Calculated properties

B2PN (P-4m2) by GFN1-xTB (tight binding) => polycrystalline shear wave velocity 7.823 km s⁻¹, elastic Debye temperature θD 1240 K
TiSiO4 (Cmmm) by LDA => polycrystalline shear wave velocity 5.964 km s⁻¹, elastic Debye temperature θD 951.6 K
ordered PbS0.5Se0.5 (Imma) by PET-OMAD-S (machine-learned potential) => polycrystalline shear wave velocity 1.721 km s⁻¹, elastic Debye temperature θD 190.5 K
TaW (Imma) by r2SCAN => polycrystalline shear wave velocity 2.236 km s⁻¹, elastic Debye temperature θD 291.2 K
Ag2Te (silver telluride) (Cmce) by PBEsol => polycrystalline shear wave velocity 1.165 km s⁻¹, elastic Debye temperature θD 139.1 K; vs experiment: Ag2Te (α, monoclinic, P21/c): Debye temperature 150 K (80 K)
ordered PbZr0.5Ti0.5O3 (P4mm) by PBEsol => polycrystalline shear wave velocity 2.390 km s⁻¹, elastic Debye temperature θD 334.4 K
InAl2P2As (P3m1) by PBE => polycrystalline shear wave velocity 3.235 km s⁻¹, elastic Debye temperature θD 374.2 K
SrGeTeS6 (P-31c) by PET-OMAD-S (machine-learned potential) => polycrystalline shear wave velocity 2.226 km s⁻¹, elastic Debye temperature θD 256.4 K
GaBP2 (P3m1) by revPBE => polycrystalline shear wave velocity 4.528 km s⁻¹, elastic Debye temperature θD 584.0 K
wurtzite AlSb by LDA => polycrystalline shear wave velocity 2.690 km s⁻¹, elastic Debye temperature θD 292.0 K; vs experiment: AlSb (F-43m): transverse speed of sound 2.84 km/s, Debye temperature 292 K
ordered Si0.5Ge0.5 (I212121) by PBEsol => polycrystalline shear wave velocity 3.790 km s⁻¹, elastic Debye temperature θD 450.4 K
Hg3S2Te (C2), P1 order with 13% unlike pairs by MACE-MPA-0+D3(BJ) (machine-learned potential) => polycrystalline shear wave velocity 1.211 km s⁻¹, elastic Debye temperature θD 135.2 K
HgCd3S2Se2 (Pmm2) by PBEsol+D3(BJ) => polycrystalline shear wave velocity 1.413 km s⁻¹, elastic Debye temperature θD 160.9 K
InGa2PAs2 (Imm2) by PBE => polycrystalline shear wave velocity 2.749 km s⁻¹, elastic Debye temperature θD 312.6 K
Hf3CN2 (Cmcm) by PET-OMat-S (machine-learned potential) => polycrystalline shear wave velocity 3.487 km s⁻¹, elastic Debye temperature θD 503.0 K
ordered Zr0.25Hf0.75Si (Pc) by MACE-MPA-0 (machine-learned potential) => polycrystalline shear wave velocity 3.418 km s⁻¹, elastic Debye temperature θD 436.9 K
Bi3V3N8 (Pm) by PBE => polycrystalline shear wave velocity 1.885 km s⁻¹, elastic Debye temperature θD 244.3 K
Si (Ia-3) by PBE => polycrystalline shear wave velocity 4.981 km s⁻¹, elastic Debye temperature θD 619.3 K; vs experiment: Debye temperature 517 K (polycrystal, calorimetric, low-temperature heat capacity); Si (Fd-3m): transverse speed of sound 5.34 km/s
Pb4GeSe3Te2 (Cm) by PBE => polycrystalline shear wave velocity 1.194 km s⁻¹, elastic Debye temperature θD 126.8 K
CaTeO4 (Cmcm) by PBEsol => polycrystalline shear wave velocity 2.217 km s⁻¹, elastic Debye temperature θD 298.4 K
Sr2YInTe5 (strontium yttrium indium telluride) (Cmc21) by PBE => polycrystalline shear wave velocity 1.713 km s⁻¹, elastic Debye temperature θD 173.8 K
ordered Cd0.5Zn0.5SnSb2 (Aem2) by MACE-MPA-0 (machine-learned potential) => polycrystalline shear wave velocity 1.437 km s⁻¹, elastic Debye temperature θD 148.6 K
GeSiAs2O (Cc) by PBEsol => polycrystalline shear wave velocity 2.399 km s⁻¹, elastic Debye temperature θD 287.7 K
cubic WO3 by PBE => polycrystalline shear wave velocity 4.293 km s⁻¹, elastic Debye temperature θD 588.9 K; vs experiment: WO3 (phase not stated): Debye temperature 380 K (1 to 55 K, calorimetric, heat capacity)